Computed values

Mg$_{3}$ZnSTeSe$_{2}$ (space group No. 38); GGA-PBEsol; theoretical electronic band gap: 0.78 eV
PdNbSe (space group No. 198); GGA-PBEsol; volume per atom: 18.7 Å³ per atom
Co$_{2}$Pt (space group No. 164); rMS-RPBEl; total magnetic moment per atom: 1.30 Bohr magnetons per atom
Ba2Sc2O5 (space group P4/mmm), at 6 GPa; r²SCAN; volume per atom: 15.0 Å³ per atom
Pd$_{4}$NiCoSn$_{2}$ (space group No. 47); HISS; DOS near E$_{F}$ (about ±0.2 eV): 0.264 states/eV per atom; spin polarization ratio near the Fermi energy: 4.94 %; maximum local spin moment: 1.925 μ_B
CuIn$_{3}$P$_{2}$Te$_{2}$ (space group No. 115); r²SCAN (remark: doubtful: the gap is so narrow that the bands may be inverted); hole conductivity effective mass (directional harmonic mean): 0.117 m0
AgCd$_{2}$AlSe$_{4}$ (space group No. 8), +3% axial strain along [100] at fixed cross-section; r²SCAN; theoretical direct gap E$_{g}$,dir: 0.566 eV
CCl$_{3}$F$_{3}$Si (space group No. 12), +2.4% uniaxial strain parallel to [100]; vdW-DF-C09; theoretical electronic band gap: 6.34 eV
Sc$_{5}$Sb$_{4}$Se (space group No. 87), -0.75% uniaxial strain parallel to [100]; GGA-PBEsol; DOS near E$_{F}$ (about ±0.2 eV): 0.278 states/eV per atom; strain energy: 0.564 meV/atom; uniaxial stress (+ tensile, − compressive): -0.978 GPa
GaAl3P4 (space group Pmm2), +0.75% biaxial strain in the (100) plane; GAM; strain energy: 1.145 meV/atom; mean in-plane stress (negative in compression): 1.339 GPa
GeSi2O6 (space group C222), -0.8% biaxial strain in the (001) plane; GGA-PBEsol; electron band mass: 0.54 m0
Cs$_{2}$AuSb (space group No. 63); r²SCAN; E$_{form}$: -0.64 eV/atom
Ga$_{3}$Al$_{5}$PAs$_{7}$ (space group No. 6), -1.6% uniaxial strain parallel to [001]; GGA-PBEsol; volume per atom: 22.3 Å³ per atom
HgAsSb (space group P4/nmm); GGA-PBEsol; volume per atom: 24.3 Å³ per atom
FeCo$_{2}$Ni$_{9}$ (space group No. 123), under an applied pressure of 8 GPa; SevenNet-0 (machine-learned potential); volume per atom: 10.5 Å³ per atom
Hf$_{4}$InGa (space group No. 65); GGA-PBEsol; volume per atom: 20.3 Å³ per atom
HfTa$_{2}$VS$_{8}$ (space group No. 10); PBEsol+DMFT; largest persistent d-electron local moment in the paramagnet: 1.869 μ_B; highest instantaneous on-site magnetic moment of the d electrons: 2.376 μ_B; quasiparticle mass renormalisation: 2.890
Sc3CoPt2 (space group P4/mmm); GGA-PBEsol; DOS near E$_{F}$ (about ±0.2 eV): 0.591 states/eV per atom; spin polarization ratio near the Fermi energy: -3.57 %; maximum local spin moment: 0.594 μ_B; E$_{MCA}$ (positive: easy axis, negative: easy plane): 0.016 meV/atom; magneto-crystalline anisotropy energy (MAE) per volume (positive values favour an easy axis): 0.159 MJ/m³; orbital moment of the most magnetic element: 0.040 μ_B
F1 O4 Rb1 S1 (space group P-1); PBEsol+D3 (remark: doubtful); electron band mass: 6.87 m0
RbBrI$_{6}$ (space group No. 166); HSE (remark: doubtful: it includes the strain energy of another functional's geometry); E$_{form}$: -0.54 eV/atom
CrW3C2N2 (space group P3m1); r²SCAN; a: 2.834 Å; unit-cell parameter c: 11.22 Å; mass density: 13.95 g/cm3; nearest-neighbor distance averaged over all atoms: 2.125 Å
Mn$_{3}$B$_{4}$ (space group No. 71); r²SCAN; total magnetic moment per atom: 1.01 Bohr magnetons per atom
vacancy-ordered double perovskite Cs$_{2}$TeI$_{6}$; DD-r2SCANH; theoretical electronic band gap: 2.57 eV [experiment: optical gap = 1.5 eV (powder, 300 K, UV-visible absorption onset)]
Ge$_{6}$Si$_{5}$C$_{3}$ (space group No. 8), +2% uniaxial strain parallel to [001]; HSE (remark: doubtful); theoretical electronic band gap: 0.23 eV